Simulation summary

DFT-r2SCAN run on V20GaSi4C7 [Cmm2] finished: theoretical bandgap energy = 0.00 eV
DFT-HSE06 run on Ca35WN12Te18 [P1, no. 1] finished: theoretical bandgap energy = 1.28 eV
DFT-HSE06 run on Pb2MgO5 [Cmcm, no. 63] finished: theoretical bandgap energy = 1.44 eV
DFT-r2SCAN run on Hf6Ni8Be15 [Fm-3m, no. 225] finished: theoretical bandgap energy = 0.00 eV
G0W0 with spin-orbit coupling run on BaZrO3 [R-3, no. 148] finished: theoretical bandgap energy = 6.29 eV; vs measured: BaZrO3 (cubic perovskite, Pm-3m): band gap = 5.3 eV
DFT-HSE06 run on KNd2CuS4 [Cmcm, no. 63] (remark: 4f levels left out) finished: theoretical bandgap energy = 1.88 eV
DFT-HSE06 run on HgZn2Te3 [Cc, no. 9] finished: theoretical bandgap energy = 1.43 eV
DFT-HSE06 run on MgZn4S5 [P3m1, no. 156] finished: theoretical bandgap energy = 3.50 eV
DFT-r2SCAN run on CaTa2C3 [P-3m1, no. 164] finished: theoretical bandgap energy = 0.00 eV
DFT-HSE06 run on SrGa2S4 [Cccm, no. 66] finished: theoretical bandgap energy = 3.85 eV; vs measured: SrGa2S4 (orthorhombic, Fddd): band gap = 4.4 eV
DFT-HSE06 run on Ga4Sb3As [P-43m, no. 215] finished: theoretical bandgap energy = 0.47 eV; vs measured: GaAs0.25Sb0.75 (alloy, F-43m): band gap = 0.68 eV (polycrystal, 300 K, optical)
DFT-HSE06 run on double perovskite Ca2ScSbO6 finished: theoretical bandgap energy = 5.78 eV
DFT-HSE06 run on Ho3Pd8Sb4 [Fm-3m, no. 225] (remark: 4f levels left out) finished: theoretical bandgap energy = 0.00 eV
DFT-r2SCAN run on BaMg5Cu2 [Immm, no. 71] finished: theoretical bandgap energy = 0.00 eV
DFT-HSE06 run on AgIn2SbTe2 [I-4m2] finished: theoretical bandgap energy = 0.49 eV
DFT-r2SCAN run on CoOs2B2 [P4/mbm] finished: theoretical bandgap energy = 0.00 eV
DFT-HSE06 run on BaSr3Ti4O12 [P4/mmm, no. 123] finished: theoretical bandgap energy = 3.32 eV; vs measured: Ba0.25Sr0.75TiO3 (alloy, Pm-3m): band gap = 3.4 eV (film, UV-vis spectrophotometry)
HSEsol run on Mg3Cd8ZnTe12 [P1] finished: theoretical bandgap energy = 1.95 eV
HSE06 with spin-orbit coupling run on Cd2Si2AsP3 [C2] finished: theoretical bandgap energy = 1.89 eV
an optimally tuned hybrid with spin-orbit coupling run on 3R-MoS2 [R3m, no. 160] finished: theoretical bandgap energy = 1.28 eV
DFT-HSE06 run on Ca26MnF54 [Fm-3m, no. 225] finished: theoretical bandgap energy = 7.33 eV
r2SCANh run on Mg16Ta7NbN24 [Pm] finished: theoretical bandgap energy = 4.08 eV
r2SCAN+U run on Sc2V4O9 [C2/c, no. 15] finished: theoretical bandgap energy = 1.14 eV
DFT-r2SCAN run on BaIrGa3 [Imma] finished: theoretical bandgap energy = 0.00 eV
DFT-HSE06 run on BeAl2SiN4 [Pc, no. 7] finished: theoretical bandgap energy = 6.43 eV
r2SCANh run on Zn16Se15Cl [Cm, no. 8] finished: theoretical bandgap energy = 0.00 eV
DFT-HSE06 run on RbGdO2 [R-3m, no. 166] finished: theoretical bandgap energy = 4.95 eV
DFT-HSE06 run on Ba2CuO2I [P21/m] finished: theoretical bandgap energy = 3.89 eV
DFT-HSE06 run on CdGa4As4S [R3m] finished: theoretical bandgap energy = 1.23 eV
DFT-HSE06 run on Mg2NbN3 [C2/c, no. 15] finished: theoretical bandgap energy = 1.29 eV
DFT-r2SCAN run on LiNi4Zn3 [Pmmm] finished: theoretical bandgap energy = 0.00 eV
DFT-HSE06 run on Zn2TeS [I-42d] finished: theoretical bandgap energy = 2.57 eV; vs measured: ZnS0.5Te0.5 (alloy): band gap = 2.36 eV